DFT results

[PBE] IrPt₃Si₄ (space group No. 6), (001)-plane biaxial strain: -2.25%: mean density of states in a window of roughly ±0.2 eV centred on EF = 0.241 states/eV per atom, strain-induced change in total energy = 15.91 meV atom⁻¹, avg. in-plane stress (+ = tension) = -7.712 GPa
[r²SCAN] C₂SiSn (space group No. 156): mh* (harmonic average over directions) = 0.472 m_e
[PBE] O₄ScTi₃ (space group No. 65): mean density of states in a window of roughly ±0.2 eV centred on EF = 0.538 states/eV per atom
[LDA] tetragonal F₄PbSn: calculated smallest valence-to-conduction band gap at the same k-point = 3.305 eV [observed: F4PbSn (fluorite, Fm-3m): band gap = 3.5 eV (quenched to room temperature)]
[bond-order (force field)] CdTe₂Zn (space group No. 156): lowest ω_opt(Γ) (< 0 if imaginary) = 62.21 1/cm
[HSE06] AuInSeTe (space group P3m1), at 8 GPa: calculated bandgap = 0.00 eV
[LDA] Ge₂Sn (space group No. 139): volume per atom = 20.6 Å3/atom
[CHGNet 0.3.0 (machine-learned potential)] Ba2FeNbO6 (space group P4/mmm), +1.6% biaxial strain in the (001) plane: strain-induced change in total energy = 5.500 meV atom⁻¹, avg. in-plane stress (+ = tension) = 3.869 GPa
[r²SCAN+D3(BJ)] romarchite (OSn), +2.4% biaxial strain in (001), no Poisson relaxation: lowest ω_opt(Γ) (< 0 if imaginary) = 107.3 1/cm
[AM05] AlCu₂InO₄ (space group No. 164) (remark: doubtful): mh* (harmonic average over directions) = 3.149 m_e
[PBE] AlGaSb₂ (space group No. 8): calculated bandgap = 0.00 eV
[revPBE] BaFe₂P₂ (space group No. 139): volume per atom = 18.4 Å3/atom [observed: volume = 18.35 Å³/atom (diffraction)]
[HSE06@PBE] KNbO₂S (space group No. 99): calculated smallest valence-to-conduction band gap at the same k-point = 3.198 eV
[PET-OMAD-S (machine-learned potential)] Cu₂K₂SeTe (space group No. 99) (remark: without LO-TO splitting): highest Γ-point phonon frequency = 162 1/cm
[PBEsol] Ge₅Sn₃ (space group No. 156), (0001)-plane biaxial strain: -1%: a = 4.198 angstrom, c-axis lattice parameter = 13.97 angstrom, theoretical density = 5.601 g/cm^3, mean nearest-neighbor separation = 2.535 angstrom, shortest Ge–X distance (X in the first shell) = 2.455 angstrom, maximum first-shell Ge–neighbour separation r_max = 2.627 angstrom
[LDA] Ba₃Ru₂S₇ (space group No. 12), 1 GPa: mean density of states in a window of roughly ±0.4 eV centred on EF = 0.692 states/eV per atom
[PBE0] Al2AsSb (space group R3m): calculated smallest valence-to-conduction band gap at the same k-point = 1.959 eV
[BLYP] In (space group Im-3m), -2% uniaxial strain along [111]: volume per atom = 31.5 Å3/atom [observed: unstrained In (I4/mmm): volume = 26.14 Å³/atom (diffraction)]
[MS2] Te₂W, two-dimensional structure, +4% in-plane uniaxial strain perpendicular to the shortest lattice vector, other dimensions fixed: work function φ = 4.58 eV
[PET-MAD-S 1.6 (machine-learned potential)] Li5AgCl6 (space group P-3m1), -4.5% uniaxial strain along [1-100]: strain-induced change in total energy = 6.057 meV atom⁻¹, tension-positive uniaxial stress = -2.493 GPa
[PBE] N₃NbVZr (space group No. 42): volume per atom = 10.8 Å3/atom
[r²SCAN] C₂Ge₂NbSi₃ (space group No. 38): theoretical density = 4.559 g/cm^3, mean nearest-neighbor separation = 2.043 angstrom, a = 3.699 angstrom, lattice parameter b = 6.176 angstrom, c-axis lattice parameter = 11.05 angstrom, mean bond length between the Nb site and its 2 nearest neighbours = 2.078 angstrom
[PBEsol] rock-salt PbSe (space group Fm-3m), at 0.5 GPa: volume per atom = 28.2 Å3/atom [observed: PbSe (Fm-3m) at ambient pressure: volume = 28.67 Å³/atom (298 K, diffraction)]
[PBEsol] Ba₂O₆PbTi (space group No. 38), -3% [100] uniaxial strain: maximum first-shell Ti–neighbour separation r_max = 1.883 angstrom, average lateral strain = 1.265 %